Simulation summary

| Formula | Space group | Case | Functional | Remark | Result | lab value |
|---|---|---|---|---|---|---|
| Ta₂WTi | F-43m | - | EAM (force field) | - | aggregate compressional wave velocity VP 4.512 km/s; polycrystalline transverse sound velocity 2.326 km/s; elastic Debye temperature θD 300.3 K | - |
| KSnAs | P3m1 | - | DFT (PBEsol) | - | elastic stiffness c13 14.49 GPa; elastic stiffness c33 38.48 GPa; elastic stiffness c44 12.48 GPa; Poisson's ratio from the Hill-averaged bulk and shear moduli 0.263; aggregate compressional wave velocity VP 3.389 km/s; polycrystalline transverse sound velocity 1.921 km/s | - |
| Ba₂GaVO₆ | Fm-3m | constrained to the Ba₂GaTaO₆ lattice | AK13 | - | calculated min. direct gap 1.732 eV | - |
| Ba₂TiOS₃ | Immm | constrained to the Ba₂HfOS₃ lattice | MS-PBEl | - | calculated band gap 1.18 eV | - |
| WHf₃Se₈ | P-6m2 | constrained to the WHf₃S₈ lattice | r2SCAN+rVV10 | without LO-TO splitting | top zone-centre optical mode 283 cm-1 | - |
| CdSnAsSb | I2₁2₁2₁ | - | DFT (PBEsol) | without LO-TO splitting | top zone-centre optical mode 204 cm-1 | - |
| LaRuP | P6₃/mmc | - | SevenNet-0 (machine-learned potential) | - | lowest zone-center optical phonon frequency (negative if imaginary) -63.70 cm-1 | - |
| RbCN | Pmmn | - | vdW-DF-cx | - | me* 1.16 m_0 | - |
| Sc₂TiSe₄ | Cmmm | - | PET-OMat-S (machine-learned potential) | - | E_form -1.51 eV atom⁻¹ | - |
| VTiWSi6 | P2 | - | DFT (r2SCAN) | - | mass per unit volume 6.282 g cm⁻³; ⟨dNN⟩ 2.496 angstrom; lattice parameter along the a axis 4.619 angstrom; cell parameter along the b axis 6.412 angstrom; lattice parameter c 4.639 angstrom; β (conventional cell) 119.8 ° | - |
| LiSbSe₂ | R-3m | - | PET-OMat-S (machine-learned potential) | - | elastic stiffness c44 19.29 GPa; Poisson's ratio from the Hill-averaged bulk and shear moduli 0.261; aggregate compressional wave velocity VP 3.678 km/s; polycrystalline transverse sound velocity 2.093 km/s; elastic Debye temperature θD 241.8 K | - |
| MnHgCl₂ | C2/m | +2.4% equibiaxial strain in (010), other strain components zero | DFT (PBEsol) | - | magnetization M 0.00 μB/atom | - |
| CdIn2S4 | I-4 | - | DFT (PBEsol) | doubtful | me* 0.18 m_0 | CdIn2S4 (Fd-3m): electron mass = 0.17 m_e (Faraday effect) |
| LiCa2SbO | P4/mmm | - | DFT (PBEsol) | - | mean atomic volume 19.3 A^3/atom | - |
| Na2TlPS4 | I-42m | - | MACE-MPA-0 (machine-learned potential) | - | elastic stiffness c11 44.62 GPa; elastic stiffness c12 14.53 GPa; elastic stiffness c13 15.80 GPa; elastic stiffness c33 32.71 GPa; elastic stiffness c44 7.65 GPa | - |
| ScAgZn₂ | F-43m | - | DFT (r2SCAN) | - | electron-phonon coupling constant λ 0.454; electron mean free path at 300 K 6.346 nm | - |
| Sr4OSe3 | P4/mmm | - | DFT (r2SCAN) | without LO-TO splitting | top zone-centre optical mode 309 cm-1 | - |
| GeAs₂Te₄ | R-3m | biaxial ε∥ = +2.4%, (0001) plane | r2SCAN+rVV10 | - | lattice parameter along the a axis 4.184 angstrom; lattice parameter c 39.14 angstrom; mass per unit volume 6.154 g cm⁻³; ⟨dNN⟩ 2.902 angstrom; shortest As–neighbor distance in the first coordination shell 2.857 angstrom; longest center-to-vertex distance in the As coordination polyhedron 3.024 angstrom | unstrained GeAs2Te4 (trigonal, R-3m): a = 4.083, c = 40.38 Å, density = 6.26 g/cm³ (X-ray density) |
| CdZn3Se2Te2 | Cm | - | AM05 | doubtful: it includes the strain energy of another functional's geometry | E_form -0.50 eV atom⁻¹ | - |
| CaRhP | P-6m2 | - | PET-OMat-S (machine-learned potential) | - | G_VRH 44.72 GPa; VRH-averaged elastic modulus E 115.7 GPa; elastic stiffness c11 206.2 GPa; elastic stiffness c12 119.2 GPa; elastic stiffness c13 23.93 GPa; elastic stiffness c33 142.8 GPa | - |
| ordered Sc₀.₅Al₀.₅N | Pmc2₁ | - | DSH | - | calculated band gap 3.51 eV | - |
| zinc-blende GaSb | F-43m | +1.5% biaxial strain in the (110) plane | DFT (r2SCAN) | - | lowest zone-center optical phonon frequency (negative if imaginary) 213.6 cm-1; mean phonon thermal conductivity κph at a temperature of 300 K 33.51 W m-1 K-1; mean κ_lat of the monoisotopic crystal at T = 300 K 34.32 W m-1 K-1 | GaSb (F-43m): thermal conductivity = 36 W/(m K) (1.5e+17 carriers per cm³, 300 K, p-type) |
| BeZn2CdSeTe3 | Pm | - | MACE-MPA-0 (machine-learned potential) | - | bulk modulus K 49 GPa | - |
| CaPdCu₄ | F-43m | - | PET-OMAD-S (machine-learned potential) | - | E_form -0.20 eV atom⁻¹ | - |
| ordered Ta₀.₅Nb₀.₅Mo₄ | Cmmm | - | r2SCAN+SOC | - | mean atomic volume 16.1 A^3/atom | - |
| VSnTaS6 | P3m1 | - | optPBE-vdW | - | near-Fermi-level density of states (DOS, window half-width ≈ 0.2 eV) 0.396 states/eV per atom; spin polarisation in the vicinity of the Fermi level 47.59 %; largest single-site spin moment (m_max) 1.170 μ_B | - |
| BeAg2TiS4 | I-42m | - | DFT (PBEsol) | - | mean atomic volume 19.5 A^3/atom | - |
| ordered Mg₀.₂₅Cd₀.₂₅Zn₀.₅Se | R3m | - | N12 | - | calculated band gap 1.02 eV | - |
| BaHfAs2O8 | C2/m | - | HSE06+BSE | - | lowest direct exciton binding energy 1.203 eV; first bright exciton energy EX 4.958 eV; refractive index at 589 nm including excitonic effects 1.850 | - |
| ordered Rb₀.₅K₁.₅O | P-4m2 | - | PET-OMAD-S (machine-learned potential) | - | elastic stiffness c44 4.52 GPa; Poisson's ratio from the Hill-averaged bulk and shear moduli 0.357; aggregate compressional wave velocity VP 3.883 km/s; polycrystalline transverse sound velocity 1.830 km/s; elastic Debye temperature θD 218.3 K | - |
| MgPO₃ | R-3 | - | DFT (PBEsol) | - | E_form -1.91 eV atom⁻¹ | - |
| monoclinic Cu2SiS3 | Cc | +3.6% shear strain between [010] and [100] | ωB97X | - | calculated min. direct gap 7.477 eV | unstrained Cu2SiS3 (Cc): band gap = 2.56 eV (powder) |